wurtzite CdSe [P63mc] | PBE | calculated band gap 0.54 eV [experiment: band gap = 1.74 eV (300 K)]
ZrCo₃B₂ [P6/mmm, hexagonal] | PBE | ΔHf -0.57 eV per atom
Pb₂TiNbO₆ [P4/mmm, tetragonal] | TPSS | N(E) within ~0.2 eV of EF 0.250 states/eV per atom | spin polarization near the Fermi level 7.22 % | largest local magnetic moment (spin contribution) 0.202 Bohr magnetons
α-bismuth triborate [C2, monoclinic] | MACE-MPA-0 (machine-learned potential) | V/N 12.3 A^3/atom [experiment: volume = 11.13 Å³/atom (diffraction)]
FeBr2, sheet, on the lattice of CuBr2 | HSE06 | largest local magnetic moment (spin contribution) 3.603 Bohr magnetons
NbOI2 [C2], -1% uniaxial strain along [001] | r²SCAN+rVV10 | calculated smallest direct gap 1.110 eV
ZrWC [P3m1] | PBE | V/N 14.4 A^3/atom
Cu₂S (copper(I) sulfide) [Cmcm, orthorhombic] | WC (remark: doubtful: it relaxed to a cell whose proportions differ from the given one's by over 8%) | bulk modulus B0 61 GPa
Sr₂SnTiO₆ [P4mm, tetragonal], in the Ba₂SnTiO₆ lattice | PBEsol | calculated smallest direct gap 2.714 eV
Mn2ZrTiO6 [R3], -1.5% biaxial strain in the (0001) plane | LDA | length of lattice vector a 5.102 Å | c lattice constant 14.15 Å | mass density 5.387 g/cm^3 | average nearest-neighbor distance 1.961 Å | shortest center-to-vertex distance in the Ti coordination polyhedron 1.885 Å | longest Ti–X distance (X = first-shell neighbor) 2.067 Å
ScGa₂Al₂N₅ [R3m, rhombohedral] | PBEsol | length of lattice vector a 3.189 Å | c lattice constant 39.40 Å | mass density 4.429 g/cm^3 | average nearest-neighbor distance 1.933 Å | shortest center-to-vertex distance in the N coordination polyhedron 1.891 Å | longest N–X distance (X = first-shell neighbor) 2.119 Å
Mn₃O₄ (manganese(II,III) oxide) [Fd3̄m, cubic], external pressure of 8 GPa | r²SCAN+rVV10 | magnetization M 0.02 μB per atom [experiment: Mn3O4 (I41/amd) at ambient pressure: saturation moment per atom = 0.267 μB (in a field of 10 kOe)]